Computed values

[DFT (r2SCAN)] TaBiPb2O6 (P4/mmm): average DOS within approximately ±0.2 eV of the Fermi level = 0.150 states/eV per atom
[GFN1-xTB (tight binding)] Al2Ga2SbPAs2 (Aem2), -1.5% biaxial strain in the (010) plane: cell volume per atom = 23.1 Å³ per atom
[bond-order (force field)] Cd4SeTe3 (P3m1), -2% biaxial strain in the (0001) plane: strain-induced change in total energy = 6.071 meV atom⁻¹, mean in-plane stress σ∥ (positive = tensile) = -1.463 GPa
[r²SCAN+D3(BJ)] WMo3S6Se2 (Pmm2), +2.4% shear strain between [100] and [001]: mean nearest-neighbour distance = 2.414 angstrom, shortest bond length from Mo to its first coordination sphere = 2.391 angstrom, maximum first-shell bond length around molybdenum = 2.522 angstrom
[DFT (PBE)] Fe2S3 (R-3c), +3% uniaxial strain along [0001]: cell volume per atom = 14.0 Å³ per atom
[rev-vdW-DF2] Ge3C2 (Imm2), at 16 GPa: cell volume per atom = 12.5 Å³ per atom
[DFT (PBEsol)] PbCu2GeS4 (I-4), -2.4% biaxial strain in the (001) plane: me* = 0.42 m_e
[DFT (PBE)] GaAlAs2 (P-4m2), on the lattice of AlGaP2: computed Eg = 1.28 eV
[PW91] BiMnNa (P4/nmm): maximum local spin moment = 3.982 Bohr magnetons; vs experiment: ordered moment 4.58 μB (PbFCl type, for Mn, extrapolated to 0 K)
[DFT (r2SCAN)] Ga5AlSe6, free-standing 2D crystal, -0.75% biaxial strain in its plane: computed min. direct gap = 2.659 eV
[PET-OMat-S (machine-learned potential)] LaSi2NbO8 (I-4m2): cell volume per atom = 12.2 Å³ per atom
[PW91] Ti2SSe3, sheet: electron affinity χ = 5.67 eV
[DFT (PBEsol)] palmierite-type V2Sr3O8, +1.2% uniaxial strain along [0001]: me* = 2.01 m_e
[HSE03] wurtzite AlN (P63mc): computed Eg = 5.31 eV; vs experiment: band gap 6.2 eV (2H, 300 K)
[PBE+D3(BJ)] InSb3Te6 (R3m): density ρ = 6.656 g/cm^3, mean nearest-neighbour distance = 3.010 angstrom, a = 4.274 angstrom, c = 58.92 angstrom, mean distance between the indium site and the 6 closest atoms = 3.012 angstrom
[DFT (PBE)] L10 NiFe (P4/mmm), +3% biaxial strain in the (100) plane: magnetic moment per atom = 1.60 Bohr magnetons per atom; vs experiment: unstrained Fe0.5Ni0.5 (alloy, Fm-3m): saturation moment per atom 1.65 μB (magnetisation)
[DFT (PBEsol)] ScGaO3 (R-3), R-3 order with 25% unlike pairs: ΔE vs. R3c order = -3.542 meV atom⁻¹
[rVV10] In2TeSe (R3m) (remark: without LO-TO splitting): top zone-centre optical mode = 197 cm⁻¹
[PET-MAD-S 1.6 (machine-learned potential)] Sn4S5Se2Te (Cm): bulk modulus K = 43 GPa
[DFT (PBEsol)] Ruddlesden-Popper HfSr2O4 (I4/mmm): density ρ = 6.612 g/cm^3, mean nearest-neighbour distance = 2.149 angstrom, a = 4.070 angstrom, c = 12.67 angstrom
[DFT (PBEsol)] TiZr3S4Se4 (P3m1) (remark: doubtful: the gap is so narrow that the bands may be crossed or inverted): computed min. direct gap = 0.196 eV
[PBE+D3(BJ)] AuBr (P42/ncm), -1% uniaxial strain along [100] (remark: without LO-TO splitting): top zone-centre optical mode = 240 cm⁻¹
[GFN1-xTB (tight binding)] Sn2GeSi5 (Cm): cell volume per atom = 24.3 Å³ per atom
[DFT (PBE)] NiCoSi2 (Pmn21): maximum first-shell bond length around cobalt = 2.744 angstrom